ZnO (F-43m) by HSE06@PBE => calculated smallest valence-to-conduction band gap at the same k-point 2.357 eV; vs measured: band gap 3.27 eV (zinc blende)
tetragonal zircon BiVO4, ε_[110] = +2.4%, uniaxial by B3LYP => calculated bandgap 4.2 eV
monoclinic Ge1 Hf1 O4 (P21/m, No. 11) by SevenNet-0 (machine-learned potential) => wavenumber of the lowest-lying optical phonon at the Brillouin zone centre (negative if imaginary) 21.54 cm^-1
w-BN by PET-OMat-S (machine-learned potential) => formation enthalpy -1.2 eV atom⁻¹; vs measured: formation enthalpy -262 kJ/mol, or -1.36 eV/atom (w-BN (wurtzitic), 298 K, derived from measured w-BN to h-BN transformation enthalpy, differential scanning calorimetry)
monoclinic KBiZr2O6 (potassium bismuth zirconium oxide) (C2/m, No. 12) by PBE => distance from oxygen to the closest atom in its first coordination shell 1.904 Å, longest O bond length in the first coordination shell 2.109 Å
hexagonal RhCo intermetallic (P-6m2, No. 187), (10-10) in-plane biaxial strain of -1.2% by rSCAN => net spin moment 1.4 μB per atom
cubic ordered Si0.375Ge0.625 (P-43m, No. 215), (001) in-plane biaxial strain of +0.5% by GFN1-xTB (tight binding) (remark: without LO-TO splitting) => highest optical phonon frequency at Γ 324 cm^-1
TiSiC2 (R3m), +1% biaxial strain in the (0001) plane by HSEsol => calculated smallest valence-to-conduction band gap at the same k-point 2.227 eV
trigonal Bi3 Br2 Ca6 Cl1 (P31m, No. 157) by PET-OMAD-S (machine-learned potential) => average volume per atom 35 Å^3/atom
Li8SrMgB4O12 (P2/m) by PBE+D3(BJ) => hole conductivity effective mass (directional harmonic mean) 5.518 m₀
orthorhombic BeVMn intermetallic (Ama2, No. 40) by PBEsol => longest Mn bond length in the first coordination shell 2.661 Å
trigonal HfWC (hafnium tungsten carbide) (P3m1, No. 156) by PET-OMat-S (machine-learned potential) => average volume per atom 14 Å^3/atom
ordered W0.5Mo0.5Te2, 2D slab, in-plane strain: +2%, biaxial by PBEsol => E_strained − E_unstrained 8.795 meV atom⁻¹, mean in-plane stress (σ_xx + σ_yy)/2 (negative in compression) 2.057 N/m
wurtzite ZnS, (0001) in-plane biaxial strain of +2% by r2SCAN => strain perpendicular to the (0001) plane -1.100 %
trigonal Na6 O1 S5 (P31m, No. 157), (0001) in-plane biaxial strain of +1.2% by RPBE => calculated smallest valence-to-conduction band gap at the same k-point 1.311 eV
MnFeCoNi (Amm2) by PBEsol => net spin moment 2.1 μB per atom; vs measured: MnFeCoNi (fcc, Fm-3m): saturation moment per atom 0.19 μB (as-cast, not at 0 K)
orthorhombic AuSn2Sb2 (gold tin antimonide) (C222, No. 21), ε_[100] = -0.75%, uniaxial by r2SCAN => average volume per atom 26 Å^3/atom
orthorhombic MnFe2NiB2 (manganese iron nickel boride) (Fmm2, No. 42) by PBEsol => length of lattice vector a 4.177 Å, b 7.078 Å, c-axis lattice parameter 7.055 Å, mass per unit volume 7.864 g/cm³, average nearest-neighbor distance ⟨d_NN⟩ 2.121 Å, distance from nickel to the closest atom in its first coordination shell 2.136 Å
orthorhombic LaSc3N4 (lanthanum scandium nitride) (Cmmm, No. 65) by LDA => average volume per atom 13 Å^3/atom
cubic K2AgTlF6 (potassium silver thallium fluoride) (Fm-3m, No. 225) by PBEsol => length of lattice vector a 8.956 Å, mass per unit volume 4.664 g/cm³, average nearest-neighbor distance ⟨d_NN⟩ 2.386 Å
tetragonal Mg7V intermetallic (I4/mmm, No. 139), (110) in-plane biaxial strain of +2.4% by PBE => density of states N(E) averaged over approximately E_F ± 0.4 eV 0.541 states/eV per atom, highest spin moment of any atom 2.531 μ_B, E_strained − E_unstrained 3.130 meV atom⁻¹, mean in-plane stress σ_∥ (positive = tensile) 0.894 GPa
Cu (Fm-3m) by r2SCAN => average volume per atom 11 Å^3/atom; vs measured: volume 11.81 Å³/atom (diffraction)
orthorhombic LiEuP (lithium europium phosphide) (Pnma, No. 62) by PBE+U => calculated lowest unoccupied minus highest occupied band energy on the Brillouin-zone sampling grid (can exceed the band gap, 0 if smaller than 0.1 eV) 0.33 eV
Y2ScGaO6 (R3) by PBE0 => calculated bandgap 6.6 eV